Q: What does rVV10 give for C6H6N4O2 in P-1 (at 6 GPa) (remark: doubtful: the cell isn't fully relaxed)?
A: The hole eff. mass (directional harmonic avg.) is 3.905 mₑ.

Task: estimate the DFT-PBEsol result for tetragonal VCr2CoRh4 in #139 (external pressure of 6 GPa) (remark: doubtful).
Answer: N(E) within ~0.2 eV of E_F 1.103 states/eV per atom, spin polarization P close to the Fermi level 27.93 % and max. atomic spin moment m_s 1.287 μ_B

Q: What does DFT-PBEsol give for Rb2CaHgF6 in Fm-3m (remark: without LO-TO splitting)?
A: The highest Γ-point phonon frequency is 483 cm^-1.

Task: estimate the MACE-MPA-0 (machine-learned potential) result for V7Mn in I4/mmm.
Answer: bulk modulus K 203 GPa

Q: What does r2SCAN+rVV10 give for orthorhombic TaFeB in #63 (external pressure of 8 GPa)?
A: The N(E) within ~0.2 eV of E_F is 0.291 states/eV per atom, the spin polarization P close to the Fermi level is -6.77 % and the max. atomic spin moment m_s is 2.418 μ_B.

Q: What does DFT (LDA) give for hexagonal W3SnSe8 in #187 (remark: doubtful: it includes the strain energy of another functional's geometry)?
A: The formation energy is -0.4 eV atom⁻¹.

Task: estimate the DFT (LDA) result for hexagonal Sr2PdLiAs2 in #187 (remark: doubtful: it includes the strain energy of another functional's geometry).
Answer: formation energy -1.0 eV atom⁻¹

Task: estimate the r2SCAN+D3(BJ) result for monoclinic TiSn2NbSe3S5 in #6.
Answer: formation energy -0.8 eV atom⁻¹

Task: estimate the DFT-r2SCAN result for monoclinic Rh6Pt in #12.
Answer: N(E) within ~0.2 eV of E_F 1.347 states/eV per atom

Task: estimate the LAK result for orthorhombic Ba3ZrTi2O9 in #38 (+1% biaxial strain in (001), no Poisson relaxation) (remark: doubtful).
Answer: hole eff. mass (directional harmonic avg.) 1.465 mₑ

Q: What does DFT-HSE06 give for monoclinic CrMnSe4 in #12?
A: The max. atomic spin moment m_s is 3.649 μ_B.

Task: estimate the r2SCAN+D3(BJ) result for orthorhombic TiNb2WSe8 in #25.
Answer: density 6.656 g/cm^3, nearest-neighbor distance averaged over all atoms 2.559 Å, lattice parameter a 3.422 Å, lattice parameter b 12.88 Å, c lattice constant 5.939 Å and mean bond length between the Ti site and its 6 nearest neighbours 2.565 Å

Experiment gives unstrained AgAlO2 (Pna21) a band gap of 2.83 eV.
Task: estimate the DFT-HSE06 result for 2H-AgAlO2 (applied [11-20]–[1-100] shear of +3.6%).
Answer: calculated E_g 2.9 eV

Q: What does AM05 give for cubic Ag3BiO4 in #215?
A: The formation energy is -0.2 eV atom⁻¹.

Task: estimate the PBEsol+SOC result for hexagonal DyFe3B2 in #191.
Answer: max. atomic spin moment m_s 4.601 μ_B and magnitude of the largest atomic orbital magnetic moment 2.317 μ_B

Q: What does DFT-PBEsol give for tetragonal CoPd2 in #139?
A: The polycrystalline longitudinal sound velocity is 5.390 km/s, the polycrystalline transverse sound velocity is 2.826 km/s and the Debye temperature Θ_D from the average sound velocity is 396.9 K.